V3SiC in Cmcm
functional: r²SCAN
shear modulus G: 125 GPa
tensile modulus: 318 GPa

ScHfSn in P63/mmc
functional: r²SCAN
bulk modulus: 95 GPa

GdTl in P4/mmm, (110) surface
functional: r²SCAN
remark: on (110), nearest to Gd
EFS(H2O dissociation, adjacent fragments, r²SCAN): -1.86 eV

SrPt4As6 in C2/c
functional: r2SCAN+rVV10
crystal density: 10.16 g/cm^3
ΔE vs. competing phases: -26 meV/atom
crystal binding energy relative to isolated atoms: 4.83 eV per atom

Cd(C4H3O2N2)Cl·H2O in P21/c
functional: r2SCAN+rVV10
hole polaron level depth (ε_pol − E_VBM): 1.20 eV
hole self-trapping energy: 0.54 eV

β-magnesium molybdate in C2/m
functional: HSE06
calculated VBM–CBM gap: 5.18 eV
experiment: optical gap = 4.97 eV (the energy at which the edge's Urbach tails converge, from 100 to 500 K, by optical absorption, on a single crystal)

SiSeS in P21/c
functional: r²SCAN
net spin moment: 0.00 Bohr magnetons per atom

Ag8In in I4/mmm
functional: r²SCAN
bulk modulus: 99 GPa